Calculated properties

crystal  space group  system  functional  remark  result  lab value
TaWMoP$_3$ (tantalum tungsten molybdenum phosphide)  P$\bar{6}$m2  -  SOGGA  -  DOS within ~0.4 eV of E$_F$ 0.427 states/eV per atom  -
MgYAl$_4$ intermetallic  Immm  -  PET-OMAD-S (machine-learned potential)  -  ΔE$_f$ -0.25 eV atom⁻¹  -
BiIn$_3$Se$_6$ (bismuth indium selenide)  P2$_1$/m  (010)-oriented surface, 6.2 Å film  r²SCAN+rVV10  -  γ$_{surf}$ 0.66 J m⁻²  -
Al$_6$As$_5$GaP$_2$  R3m  -  DFT-HSE06  -  theoretical widest gap in the density of states around E$_F$ 1.949 eV; theoretical highest occupied to lowest unoccupied eigenvalue gap 1.949 eV  -
cubic magnesium silicide(311)  -  17.2 Å film  rSCAN  doubtful: the gap is so narrow that the bands may be crossed or inverted  theoretical smallest direct gap 0.102 eV  bulk Mg2Si (Fm-3m): smallest direct gap = 2.17 eV (roughly, at 77 K, by reflectivity)
YScGa intermetallic  Pnma  (100)-oriented surface, 7.6 Å film  PET-MAD-S 1.6 (machine-learned potential)  -  γ$_{surf}$ 1.43 J m⁻²  -
TiTaCN  R3m  (11-20) surface, 9.2 Å film  DFT-HSE06  -  theoretical energy gap 0.00 eV  -
ZrTi$_2$Nb$_2$N$_5$ (zirconium titanium niobium nitride)  I4mm  (110)-oriented surface, 4.4 Å film  HSEsol  doubtful: it includes the strain energy of another functional's geometry  γ$_{surf}$ 1.57 J m⁻²  -
LaTl$_5$S$_4$ (lanthanum thallium sulfide)  C2/m  -  DFT-PBEsol  -  transverse wave speed c$_T$ in a polycrystalline solid 1.266 km s⁻¹; Θ$_D$ (elastic) 136.7 K  -
TiAl$_2$ intermetallic  P6$_3$/mmc  (10$\bar{1}$0)-oriented surface, 13.2 Å film  DFT-r2SCAN  -  γ$_{surf}$ 1.65 J m⁻²  -
CaLaCo$_4$P$_4$ (calcium lanthanum cobalt phosphide)  P4/mmm  neutral La antisite on the Co site, 40-atom cell, from the pure elements  DFT-HSE06  doubtful: it includes the strain energy of another functional's geometry  defect formation enthalpy ΔH$_f$ 2.57 eV  -
Sc5Se4S  I4/m  (110) surface, 12.0 Å film  r²SCAN+SOC  -  γ$_{surf}$ 0.73 J m⁻²  -
WIr3Co2  -  (110) film, about 8 Å thick (on the ordered crystal's own axes)  BEEF-vdW  -  net magnetic moment μ 0.53 Bohr magnetons per atom  -
Pt$_3$In intermetallic  C2/m  neutral vacancy on the Pt sublattice (site 3 of 3), 32-atom cell, Pt-rich  DFT-r2SCAN  -  defect formation enthalpy ΔH$_f$ 0.72 eV  -
Ag$_6$InSn intermetallic  P$\bar{6}$m2  neutral Sn antisite on the Ag site (site 1 of 2), 24-atom cell, from the pure elements  DFT-PBEsol  doubtful  defect formation enthalpy ΔH$_f$ 0.57 eV  -
CuFe$_2$S$_3$ (copper iron sulfide)  Pnma  (010)-oriented surface, 4.8 Å film  HISS  doubtful  theoretical energy gap 0.55 eV  -
Ca$_3$La$_5$Se$_8$ (calcium lanthanum selenide)  R$\bar{3}$m  neutral vacancy on the La sublattice (site 3 of 3), 32-atom cell  DFT-r2SCAN  -  DOS within ~0.4 eV of E$_F$ 0.393 states/eV per atom  -
Sc4C3  I-43d  -  M06-2X  -  theoretical widest gap in the density of states around E$_F$ 3.232 eV; theoretical highest occupied to lowest unoccupied eigenvalue gap 3.232 eV  -
CaLa$_2$Bi$_9$ intermetallic  P4/mmm  neutral vacancy on the Bi sublattice (site 1 of 4), 24-atom cell  r²SCAN+rVV10  -  DOS within ~0.4 eV of E$_F$ 0.570 states/eV per atom  -
CsVCl$_6$ (cesium vanadium chloride)  F$\bar{4}$3m  (110)-oriented surface, 17.7 Å film  DFT-r2SCAN  -  theoretical smallest direct gap 1.044 eV  -
cobalt carbodiimide (CoCN$_2$)  P6$_3$/mmc  neutral C antisite on the N site, 32-atom cell  r²SCAN+rVV10  -  DOS within ~0.4 eV of E$_F$ 0.322 states/eV per atom  -
HfRhAl intermetallic  Pnma  In replacing Al, 1 in 8  optPBE-vdW  -  DOS within ~0.4 eV of E$_F$ 0.503 states/eV per atom  -
Ba$_2$In intermetallic  Pnma  -  DFT-r2SCAN  -  volume per atom 44.2 Å³/atom  -
La$_3$Ag$_2$Zn intermetallic  P4/mmm  (110)-oriented surface, 10.6 Å film  DFT-r2SCAN  -  γ$_{surf}$ 0.84 J m⁻²  -